DFT results

Calculations on ScIn2Ga2N5 [Immm] with HSE06 yield a calculated minimum direct band gap of 2.102 eV.
Calculations on CaP4 [P2_1/c] with HSE06 yield a formation energy from the elements of -0.56 eV per atom.
With PBEsol, we obtain for Y4CoNi3Sn2 [Cm] (-1.5% biaxial strain in the (010) plane, other dimensions held) an average DOS within approximately ±0.2 eV of the Fermi level of 0.651 states/eV per atom, an energy relative to the unstrained structure of 6.380 meV/atom and a ⟨σ_∥⟩ (tension positive) of -3.620 GPa.
Calculations on TiTaRe2Mo2 [Imm2] with r2SCAN yield a length of lattice vector a of 5.164 Å, a unit-cell parameter b of 5.242 Å, a lattice parameter c of 7.335 Å, a crystal density of 13.27 g/cc, an average nearest-neighbor distance ⟨d_NN⟩ of 2.734 Å and a shortest bond length from Mo to its first coordination sphere of 2.582 Å.
Calculations on bromoform (CHBr3) [P6_3] (under 8 GPa) with r2SCAN+D3(BJ) (remark: doubtful) yield a direction-averaged hole mass m_h (harmonic mean) of 0.785 m₀.
As measured, SnO2 (P42/mnm) has a shear modulus of 98 GPa (polycrystal, ultrasonic) and a Young's modulus of 263 GPa (298 K). Calculations on tin(IV) oxide (SnO2) [I-42d] with r2SCAN yield a modulus of rigidity (Hill average) of 5.84 GPa, an E_Hill of 15.28 GPa, an elastic stiffness coefficient c11 of 33.81 GPa, an elastic stiffness coefficient c12 of 0.83 GPa and an elastic stiffness coefficient c13 of 10.53 GPa.
Calculations on In2Si2O7 [Fd-3m] with LDA yield a calculated E_g of 1.98 eV.
With r2SCAN, we obtain for ordered InAs0.5P0.5 [Imma] an average DOS within approximately ±0.4 eV of the Fermi level of 0.437 states/eV per atom and an energy relative to the ordered P4/nmm structure of 1.259 meV/atom.